Simulation summary

Task: estimate the r2SCAN result for orthorhombic scandium fluoride (Pnma, No. 62).
Answer: V/N 10.6 Å³ per atom
Experiment gives ScF3 (Pm-3m) a volume of 16.15 Å³/atom (300 K, diffraction).

Task: estimate the r2SCAN, harmonic result for Ca3CoScO6 (R-3c).
Answer: mean force constant of Ca (r2SCAN) 131 N/m